compound & symmetry & method & remark & calculated band gap [eV] & measured \\
\hline
anatase (TiO2) & - & evGW0 & - & 4.2 & band gap = 3.2 eV (anatase) \\
NaLaMg4Zn12N12 & P312 & r²SCANh & - & 1.5 & - \\
BeAl10Si5C4N12 & P3m1 & HSE & - & 4.3 & - \\
Hf3Sn2O8 & P21/c & HSE & - & 1.8 & - \\
Sn2GeO6 & Pbcn & HSE & - & 3.3 & - \\
K2Zn21Se22 & P1 & HSE & - & 2.0 & - \\
Mg3Ga10Sn3P16 & P-43n & HSE & - & 2.2 & - \\
WO3 & P6 & HSE & - & 3.6 & WO3 (monoclinic): band gap = 2.6 eV (approximate value) \\
Li10Mg3Zn7N10 & P-4m2 & r²SCAN & - & 1.4 & - \\
PbInCl3 & Pnma & HSE & - & 3.3 & - \\
NbFeOsAl & F-43m & HSE & - & 0.9 & - \\
Pt3Ge2 & Pnma & DFT-LDA & - & 0.0 & - \\
MgTe & P63/mmc & r²SCAN+rVV10 & - & 1.4 & MgTe (phase not stated): band gap = 3.49 eV \\
wurtzite SiC & - & HSE & - & 3.2 & band gap = 3.3 eV (2H, 298 K, indirect, approximate) \\
Mg3Si4O10(O2) & Cc & r²SCAN+rVV10 & - & 3.8 & - \\
wurtzite BeTe & - & HSE06+D3 & - & 2.8 & BeTe (zinc blende, F-43m): band gap = 2.8 eV (300 K, indirect, optical reflection) \\
Cs2Ba2Zn3P4 & P-3m1 & HSE & - & 0.5 & - \\
CsTbTeCl2 & Pnma & HSE & 4f levels left out & 2.6 & - \\
K4Nb4B7AsO24 & P1 & HSE & - & 4.5 & - \\
YOF & P21/c & HSE & - & 6.7 & YOF (R-3m): band gap = 7.2 eV (powder) \\
CaGdPt2 & P4/mmm & r²SCAN & - & 0.0 & - \\
LiY2AgTe4 & P2/m & HSE & - & 1.2 & - \\
Si2P2H7 & P-1 & DD-RSH-CAM & - & 5.2 & - \\
Cs2S8O25 & P-1 & r²SCAN+rVV10 & - & 5.5 & - \\
Cs6Sb2Se7 & P21 & HSE06+D3 & - & 2.2 & - \\
FePd12Pt3 & Im-3m & r²SCAN & - & 0.0 & - \\
Li2PbGeS4 & I-42m & HSE & - & 3.0 & band gap = 2.41 eV \\
Cs4NiPtAs4 & Pnnm & r²SCAN & - & 0.6 & - \\
Cd2SnSiAs4 & I-4 & DD-RSH-CAM with spin-orbit coupling & - & 0.9 & - \\
YNiSn & Pnma & r²SCAN & - & 0.0 & - \\
Sc2GeO5 & P-1 & r²SCAN & - & 4.5 & - \\
Zr2TiO6 & P42/mnm & DD-r²SCANH with spin-orbit coupling & - & 4.7 & - \\